Formula & Symmetry & Case & measured & Functional & Remark & Result \\
\hline
Hf$_{2}$TaS$_{5}$Te & P3m1, #156 & (0001) plane strained biaxially by +1.6%, remaining dimensions unchanged & - & rMS-RPBEl & - & calculated bandgap 0.00 eV \\
Rb$_{2}$InGaAs$_{2}$O & Cm, #8 & at 4 gigapascals & - & DFT-HSE06 & - & average volume per atom 23.7 A^3/atom \\
intermetallic Pd$_{6}$NiAg & P4/mmm, #123 & under uniaxial strain of +0.5% in the [001] direction & - & DFT-PBEsol & - & DOS near E$_{F}$ (about ±0.2 eV) 1.531 states/eV per atom; spin polarization ratio near the Fermi energy -40.17 %; maximum site-projected spin moment 0.761 Bohr magnetons; local orbital moment on the most magnetic species 0.096 Bohr magnetons; total energy per atom referenced to zero strain 0.111 meV atom⁻¹; applied uniaxial stress (σ > 0 for tension) 0.537 GPa \\
intermetallic ZrFe$_{4}$Al$_{8}$ & I4/mmm, #139 & at 5 gigapascals & ZrFe4Al8 (I4/mmm) at ambient pressure: a = 8.631, c = 5.015 Å & DFT-r2SCAN & - & cell parameter a 8.495 angstrom; length of lattice vector c 4.897 angstrom; density 4.985 g/cc; mean nearest-neighbour distance 2.524 angstrom; average distance from the Zr site to its 20 nearest neighbors 3.098 angstrom \\
palladium silver fluoride PdAg$_{2}$F$_{5}$ & C2/m, #12 & - & - & SevenNet-l3i5 (machine-learned potential) & - & Hill shear modulus 10.68 GPa; E$_{VRH}$ 29.55 GPa; polycrystalline Poisson's ratio ν (Hill average) 0.384; isotropic aggregate V$_{P}$ 3.153 km/s; polycrystalline shear wave velocity 1.371 km/s; Debye temperature derived from elastic moduli 185.9 K \\
Ba$_{4}$Sn$_{2}$SO$_{7}$ & C2/m, #12 & - & - & DFT-HSE06 & - & CBM effective mass 0.44 m0 \\
Ruddlesden-Popper Ba$_{2}$SnO$_{4}$ & I4/mmm, #139 & under uniaxial strain of +2% in the [110] direction & unstrained Ba2SnO4 (I4/mmm): volume 16.17 Å³/atom (diffraction) & SCAN & - & average volume per atom 16.6 A^3/atom \\
copper chromium sulfide CuCr$_{2}$S$_{4}$ & I4$_{1}$/amd, #141 & +2% equibiaxial strain in (001) & unstrained CuCr2S4 (spinel, Fd-3m): band gap 0 eV (metallic, no gap) & DFT-PBEsol & - & calculated bandgap 0.00 eV \\
Au4CoGa & Cmmm & - & - & MACE-MPA-0 (machine-learned potential) & - & average volume per atom 16.4 A^3/atom \\
CdHgO2 & P4/nmm & - & - & DFT-r2SCAN & - & DOS near E$_{F}$ (about ±0.2 eV) 0.104 states/eV per atom \\
LaInZnTeSe2 & Pm & - & - & SOGGA & - & calculated bandgap 0.77 eV \\
intermetallic PtNi$_{6}$AgAl$_{8}$ & Cmmm, #65 & - & - & PET-OMat-S (machine-learned potential) & without LO-TO splitting & highest optical phonon frequency at Γ 353 cm-1 \\
MgZn$_{6}$S$_{6}$Se & R3m, #160 & at 1 gigapascals & - & DFT-PBEsol & - & harmonic mean of the directional hole effective masses 0.418 m0 \\
Mg$_{2}$HgSe$_{2}$Te & Cm, #8 & - & - & PET-OMat-S (machine-learned potential) & - & ΔH$_{f}$ -0.79 eV per atom \\
intermetallic Pt$_{6}$AlIn & P4/mmm, #123 & P4/mmm chemical order, 67% hetero-pairs & - & RPA@r2SCAN & - & energy per atom referenced to the Fm$\bar{3}$m atomic arrangement -9.924 meV atom⁻¹ \\
intermetallic CoGaAl & P4$_{2}$/mmc, #131 & - & - & DFT-HSE06 & - & calculated bandgap 0.00 eV \\